DFT results

r2SCAN+D3(BJ)-ATM predicts that a neutral scandium self-interstitial in monoclinic Sc₅Y₃N₈ in C2/m, monoclinic (32-atom cell) has a calculated widest gap in the density of states around E_F of 0.838 eV and a calculated HOMO-LUMO energy gap ΔE_HL of 0.000 eV.
DFT (PBEsol) predicts that a neutral Pb vacancy (site 4 of 6) in Pb6SSe2Te3 in P3m1 (36-atom cell) has a calculated widest gap in the density of states around E_F of 0.487 eV and a calculated HOMO-LUMO energy gap ΔE_HL of 0.000 eV.
HISS gives a neutral N vacancy (next to 4 Al) in GaAl2N3 in I-4m2 (54-atom cell) a calculated widest gap in the density of states around E_F of 3.281 eV, a calculated HOMO-LUMO energy gap ΔE_HL of 0.000 eV, a net μ_spin per cell of 1 Bohr magnetons and a largest atomic spin magnetic moment of 0.029 Bohr magnetons. Experimentally, GaAl2N3 (alloy, P63mc) has a band gap of 4.87 eV (film, optical transmittance and reflectance).
HSE06 hybrid DFT predicts that a neutral mercury antisite on the lithium site in tetragonal HgLi₂Br₄ in I-42m, tetragonal (35-atom cell) has a calculated widest gap in the density of states around E_F of 2.158 eV, a calculated HOMO-LUMO energy gap ΔE_HL of 0.761 eV, a net μ_spin per cell of 1 Bohr magnetons and a largest atomic spin magnetic moment of 0.355 Bohr magnetons.
mTASK gives cubic SnFeNbLi in F-43m, cubic a calculated widest gap in the density of states around E_F of 0.993 eV and a calculated HOMO-LUMO energy gap ΔE_HL of 0.993 eV.
PBEsol+D3(BJ) gives arsenic replacing nitrogen (site 2 of 3) in rhombohedral Al₅GaN₅P in R3, rhombohedral (1 in 10) a calculated widest gap in the density of states around E_F of 1.065 eV and a calculated HOMO-LUMO energy gap ΔE_HL of 1.065 eV.
HISS gives SnGeSeTe in P3m1 a calculated widest gap in the density of states around E_F of 0.623 eV and a calculated HOMO-LUMO energy gap ΔE_HL of 0.623 eV.
r2SCAN+D3(BJ) gives germanium replacing antimony in monoclinic AlGa₂PSb₂ in Cm, monoclinic (1 in 10) a calculated widest gap in the density of states around E_F of 0.878 eV and a calculated HOMO-LUMO energy gap ΔE_HL of 0.000 eV.
r2SCAN meta-GGA predicts that tin replacing aluminum (site 7 of 8) in monoclinic Al₈PAs₃Sb₄ in Pm, monoclinic (1 in 16) has a calculated widest gap in the density of states around E_F of 0.207 eV and a calculated HOMO-LUMO energy gap ΔE_HL of 0.000 eV.
HSE06 hybrid DFT predicts that a neutral N vacancy (site 2 of 3) in Mg3MoN4 in C2/m (48-atom cell) (remark: doubtful) has a calculated widest gap in the density of states around E_F of 1.339 eV.
HSE06 hybrid DFT gives Br substituting for F (site 3 of 3) in In2F3 in P-1 (1 in 18) (remark: doubtful: it relaxed to a cell whose proportions differ from the given one's by over 8%) a calculated widest gap in the density of states around E_F of 1.636 eV and a calculated HOMO-LUMO energy gap ΔE_HL of 1.636 eV.
HSE06 hybrid DFT gives orthorhombic MnS in Cmc2₁, orthorhombic a calculated widest gap in the density of states around E_F of 3.499 eV, a calculated HOMO-LUMO energy gap ΔE_HL of 3.499 eV and a largest atomic spin magnetic moment of 4.259 Bohr magnetons. Experimentally, MnS (α, Fm-3m) has an ordered moment of 5 μB (for Mn, 4.2 K).
HSE06 hybrid DFT predicts that a neutral S-on-Se antisite (site 1 of 2) in CdZn5S4Se2 in Pm (24-atom cell) has a calculated widest gap in the density of states around E_F of 2.672 eV and a calculated HOMO-LUMO energy gap ΔE_HL of 2.672 eV.
DFT (PBEsol) predicts that SrCa5Te6 in C2/m has a calculated widest gap in the density of states around E_F of 1.391 eV and a calculated HOMO-LUMO energy gap ΔE_HL of 1.391 eV.
r2SCAN+D3(BJ)-ATM gives monoclinic Ag₂GeS₃ in Cm, monoclinic a calculated widest gap in the density of states around E_F of 0.939 eV and a calculated HOMO-LUMO energy gap ΔE_HL of 0.939 eV. When Ag2GeS3 (Cmc21) is measured, the optical gap is 2.04 eV (extrapolated as for an indirect gap, at an unstated temperature, by diffuse reflectance, on a polycrystalline sample).
HSE06 hybrid DFT predicts that Pb substituting for Ag in AgNi2AsO6 in R3 (1 in 4) has a calculated widest gap in the density of states around E_F of 0.879 eV, a calculated HOMO-LUMO energy gap ΔE_HL of 0.000 eV, a net μ_spin per cell of 11 Bohr magnetons and a largest atomic spin magnetic moment of 1.747 Bohr magnetons.
HSEsol predicts that aluminum replacing gallium (site 4 of 4) in rhombohedral Ga₄In₃P₇ in R3m, rhombohedral (1 in 12) has a calculated widest gap in the density of states around E_F of 1.587 eV and a calculated HOMO-LUMO energy gap ΔE_HL of 1.587 eV.
DD-RSH-CAM gives tetragonal Ga₃Fe in P4₂/mnm, tetragonal a calculated widest gap in the density of states around E_F of 0.653 eV and a calculated HOMO-LUMO energy gap ΔE_HL of 0.653 eV.
HSEsol predicts that tellurium replacing selenium (site 1 of 2) in a sheet of ZrSe₂I₂ (1 in 12) has a calculated widest gap in the density of states around E_F of 2.096 eV and a calculated HOMO-LUMO energy gap ΔE_HL of 2.096 eV.
PBE0 gives Mg substituting for Na (site 1 of 2) in KNa2LaCl6 in R3 (1 in 6) a calculated widest gap in the density of states around E_F of 5.573 eV, a calculated HOMO-LUMO energy gap ΔE_HL of 1.619 eV, a net μ_spin per cell of 1 Bohr magnetons and a largest atomic spin magnetic moment of 0.431 Bohr magnetons.
HISS gives bromine replacing nitrogen in orthorhombic Ge₂N₂O in Cmc2₁, orthorhombic (1 in 16) a calculated widest gap in the density of states around E_F of 3.084 eV and a calculated HOMO-LUMO energy gap ΔE_HL of 3.084 eV.
r2SCAN meta-GGA predicts that cadmium replacing lithium (site 1 of 2) in rhombohedral MnMgLi₂F₆ in R3, rhombohedral (1 in 8) has a calculated widest gap in the density of states around E_F of 1.489 eV and a calculated HOMO-LUMO energy gap ΔE_HL of 0.481 eV.
HSE06 hybrid DFT predicts that Cu substituting for Ge in In2Ge2O7 in Fd-3m (1 in 8) (remark: doubtful) has a calculated widest gap in the density of states around E_F of 1.339 eV. When undoped In2Ge2O7 (C2/m) is measured, the band gap is 4.43 eV.
HSE06 hybrid DFT gives strontium replacing yttrium in hexagonal YH₃O₃ (1 in 4) (remark: doubtful: a hybrid seldom loses a moment, so this one has probably kept a false state from its start) a calculated widest gap in the density of states around E_F of 5.425 eV, a calculated HOMO-LUMO energy gap ΔE_HL of 0.000 eV, a net μ_spin per cell of 0.000 Bohr magnetons and a largest atomic spin magnetic moment of 0.000 Bohr magnetons.
HSE06 hybrid DFT predicts that orthorhombic Au₂K₈TeCl₅ in Fmm2, orthorhombic (close pair) has a calculated widest gap in the density of states around E_F of 2.317 eV and a calculated HOMO-LUMO energy gap ΔE_HL of 2.317 eV.
DD-r2SCANH gives cadmium replacing indium in tetragonal InCs₂Cl₅ in I4mm, tetragonal (1 in 4) a calculated widest gap in the density of states around E_F of 4.308 eV, a calculated HOMO-LUMO energy gap ΔE_HL of 2.338 eV, a net μ_spin per cell of 1 Bohr magnetons and a largest atomic spin magnetic moment of 0.202 Bohr magnetons.
HSE06 hybrid DFT predicts that a neutral selenium self-interstitial in trigonal Sc₂Se₃ in P-31c, trigonal (40-atom cell) has a calculated widest gap in the density of states around E_F of 1.631 eV and a calculated HOMO-LUMO energy gap ΔE_HL of 1.631 eV. In the lab, undoped Sc2Se3 (Fddd) shows a band gap of 2.13 eV.
mBEEF predicts that a neutral Sb vacancy in a sheet of InSbSe3 (20-atom cell) has a calculated widest gap in the density of states around E_F of 0.329 eV and a calculated HOMO-LUMO energy gap ΔE_HL of 0.000 eV.
r2SCANh+SOC predicts that antimony replacing arsenic (next to 4 Ga) in trigonal Ga₂InAs₃ in P31m, trigonal (1 in 18) has a calculated widest gap in the density of states around E_F of 0.784 eV and a calculated HOMO-LUMO energy gap ΔE_HL of 0.784 eV.
DFT-LDA predicts that mercury replacing aluminum in tetragonal AlGaSrS₄ in P4/nbm, tetragonal (1 in 4) has a calculated widest gap in the density of states around E_F of 2.155 eV and a calculated HOMO-LUMO energy gap ΔE_HL of 0.000 eV.
HSE06 hybrid DFT gives phosphorus replacing oxygen in rhombohedral WRb₃O₃F₃ in R3, rhombohedral (1 in 9) (remark: doubtful) a calculated widest gap in the density of states around E_F of 1.499 eV.
DFT (PBEsol) gives zinc replacing silver (5-fold site) in triclinic Ag₂S₂O₇ in P-1, triclinic (1 in 8) a calculated widest gap in the density of states around E_F of 1.293 eV and a calculated HOMO-LUMO energy gap ΔE_HL of 0.000 eV.